Computed values

Calculations on Mg2AlInP2O10 in P21 with r²SCAN yield a computed electronic band gap of 4.52 eV.

Calculations on IrRuNa₄O₆ in C2 with GGA-PBEsol yield a computed electronic band gap of 0.19 eV.

With GGA-PBE, we obtain for a (112̄0)-oriented CuAgBr₂ surface in R3m (8.4 Å film) a computed electronic band gap of 0.99 eV.

Calculations on a slab model of the (101̄0) surface of AlAs (about 14 Å thick) with PBEsol+D3 yield a computed electronic band gap of 1.40 eV.

Experimentally, bulk CrOCl (Pmmn) has a band gap of 2.8 eV. With HSEsol, we obtain for an isolated sheet of CrOCl in Pmmn (2 layers) a computed electronic band gap of 3.24 eV.

Measurements on bulk BaS (Fm-3m) find an optical gap of 3.88 eV (at an unstated temperature). Calculations on a (001)-oriented rock-salt BaS surface (9.6 Å film) with HSE06@PBE yield a computed electronic band gap of 3.11 eV.

Experiment gives bulk TiO2 (brookite, Pbca) a band gap of 3.2 eV (approximate). With HSE, we obtain for a (010)-oriented brookite TiO₂ surface (4.6 Å film) a computed electronic band gap of 4.92 eV.

With DFT-LDA, we obtain for a (110)-oriented ZnBeO₂ surface in I4̄2d (4.5 Å film) a computed electronic band gap of 2.77 eV.

Calculations on a (110)-oriented AgLiTe surface in F4̄3m (6.9 Å film) with GGA-PBEsol yield a computed electronic band gap of 0.71 eV.

Calculations on the (10-10) surface of SrCa2F6 in P-3m1 (13.6 Å film) with PW91 yield a computed electronic band gap of 6.14 eV.

Calculations on Al₂CTe in R3m with r²SCAN yield a computed electronic band gap of 0.17 eV.

With GGA-PBE, we obtain for GeSiC2 in I-42d a computed electronic band gap of 1.55 eV.

Calculations on the (010) surface of InGaAl2S6 in Cm (3.7 Å film) with GGA-PBEsol yield a computed electronic band gap of 1.43 eV.

Measurements on bulk Pd (Fm-3m) find a band gap of 0 eV (a metal, no gap). Calculations on a (001)-oriented face-centered cubic Pd surface (7.8 Å film) with r²SCAN yield a computed electronic band gap of 0.00 eV.

In the lab, SnSrO3 (Pnma) shows a band gap of 3.88 eV (powder, optical absorption edge). With HSE06@PBE, we obtain for cubic SnSrO₃ in Pm3̄m a computed electronic band gap of 2.67 eV.

Calculations on a (100)-oriented ordered Ge₀.₂₅Si₀.₇₅ surface in C2/m (19.0 Å film, hydrogen-capped) with HSE06@PBE yield a computed electronic band gap of 1.35 eV.